Computed values

[HSE06 hybrid DFT] orthorhombic Rb2Pt3Se4 (rubidium platinum selenide) (Fmmm): calculated widest gap near the Fermi level = 2.025 eV, calculated gap between filled and empty levels = 2.025 eV
[GGA-PBEsol] K5H4F (Immm), O substituting for F, 1 in 5: calculated widest gap near the Fermi level = 3.450 eV, calculated gap between filled and empty levels = 0.000 eV
[r²SCAN+D3(BJ)-ATM] trigonal BaInVF6 (barium indium vanadium fluoride) (P3m1), neutral vanadium self-interstitial, 27-atom simulation cell: calculated widest gap near the Fermi level = 1.644 eV, calculated gap between filled and empty levels = 0.000 eV
[DD-r²SCANH] orthorhombic MgCdSe2 (magnesium cadmium selenide) (Pmc21), point defect V_Se (q = 0) (site 2 of 2), 32-atom simulation cell: calculated widest gap near the Fermi level = 3.305 eV, calculated gap between filled and empty levels = 3.305 eV
[AK13] tetragonal Cu2CdSnTe4 (copper cadmium tin telluride) (I-42m), point defect Sb_Cd, sublattice concentration 1/5: calculated widest gap near the Fermi level = 0.470 eV, calculated gap between filled and empty levels = 0.000 eV
[HSE06 hybrid DFT] triclinic BiNO5Sr (P1), point defect V_O (q = 0) (site 5 of 6), 32-atom simulation cell: calculated widest gap near the Fermi level = 1.774 eV, calculated gap between filled and empty levels = 1.774 eV
[HISS] orthorhombic Na2PtSe2 (sodium platinum selenide) (Cmc21): calculated widest gap near the Fermi level = 2.302 eV, calculated gap between filled and empty levels = 2.302 eV
[DD-RSH-CAM] ZrSSe (P63mc), Cl substituting for S, 1 in 8: calculated widest gap near the Fermi level = 0.956 eV, calculated gap between filled and empty levels = 0.000 eV [experiment: undoped ZrSSe (alloy, P-3m1): band gap = 1.32 eV (optical absorption)]
[GGA-PBEsol] monoclinic Cd2MgSSe2 (Cm): calculated widest gap near the Fermi level = 1.142 eV, calculated gap between filled and empty levels = 1.142 eV
[DD-RSH-CAM] BaSrSiO4 (P21/m): calculated widest gap near the Fermi level = 8.371 eV, calculated gap between filled and empty levels = 8.371 eV
[rev-vdW-DF2] TlI-type BrTl, point defect V_Tl (q = 0), 24-atom simulation cell: calculated widest gap near the Fermi level = 2.150 eV, calculated gap between filled and empty levels = 0.000 eV [experiment: undoped BrTl (CsCl type, Pm-3m): band gap = 2.7 eV (approximate)]
[HSE06 hybrid DFT] monoclinic As4BGaIn2 (Pm): calculated widest gap near the Fermi level = 0.291 eV, calculated gap between filled and empty levels = 0.291 eV
[DD-RSH-CAM] monoclinic In3Ga2Al3As8 (indium gallium aluminum arsenide) (Cm): calculated widest gap near the Fermi level = 1.312 eV, calculated gap between filled and empty levels = 1.312 eV
[LAK] monoclinic YSc4InN6 (yttrium scandium indium nitride) (Pm), point defect V_N (q = 0) (next to 1 In and 5 Sc), 24-atom simulation cell: calculated widest gap near the Fermi level = 0.999 eV, calculated gap between filled and empty levels = 0.000 eV
[HSE06 hybrid DFT] monoclinic Ba2HfTe4 (barium hafnium telluride) (P21/m): calculated widest gap near the Fermi level = 2.190 eV, calculated gap between filled and empty levels = 2.190 eV
[GW (G₀W₀@r²SCAN)] Ge5Si (P2/m), C substituting for Si, 1 in 8: calculated widest gap near the Fermi level = 0.772 eV, calculated gap between filled and empty levels = 0.772 eV
[r²SCANh] orthorhombic Cu3NbS2Te2 (Cmm2): calculated widest gap near the Fermi level = 1.737 eV, calculated gap between filled and empty levels = 1.737 eV
[CAM-B3LYP] zircon-type O4ScV: calculated widest gap near the Fermi level = 7.385 eV, calculated gap between filled and empty levels = 7.385 eV [experiment: optical gap = 3.49 eV (77 K, lowest band of the luminescence excitation spectrum)]
[r²SCAN+D3(BJ)] Mo2S3Te (P-3m1): calculated widest gap near the Fermi level = 0.301 eV, calculated gap between filled and empty levels = 0.301 eV
[r2SCAN meta-GGA] triclinic LiSnBr3 (lithium tin bromide) (P-1), point defect I_Br (next to 1 Li), sublattice concentration 1/18: calculated widest gap near the Fermi level = 2.816 eV, calculated gap between filled and empty levels = 2.816 eV
[HSE06 hybrid DFT] Hf2Pt2InSb (Fdd2), neutral Li interstitial, 24-atom cell: calculated widest gap near the Fermi level = 1.147 eV, calculated gap between filled and empty levels = 0.000 eV
[HSE06 hybrid DFT] monoclinic GeIn2O7Si (Cm), point defect Sc_In, sublattice concentration 1/6: calculated widest gap near the Fermi level = 4.613 eV, calculated gap between filled and empty levels = 4.613 eV
[LC-ωPBE] monoclinic Y2HfO5 (yttrium hafnium oxide) (C2/c), point defect V_Hf (q = 0), 32-atom simulation cell (remark: doubtful: the cell, or its vacuum, may be too small for this result): calculated widest gap near the Fermi level = 7.875 eV, calculated gap between filled and empty levels = 7.875 eV, net spin moment of the cell = 2 μB, largest spin moment on one atom = 0.849 μB
[HSE06 hybrid DFT] monoclinic AsGa2In4P5 (Pm), point defect V_Ga (q = 0) (next to 4 P), 24-atom simulation cell (remark: doubtful: the moment doesn't fit the electron count, so bands are partly filled on this k-mesh): calculated widest gap near the Fermi level = 0.892 eV, calculated gap between filled and empty levels = 0.000 eV, net spin moment of the cell = 1.25 μB, largest spin moment on one atom = 0.319 μB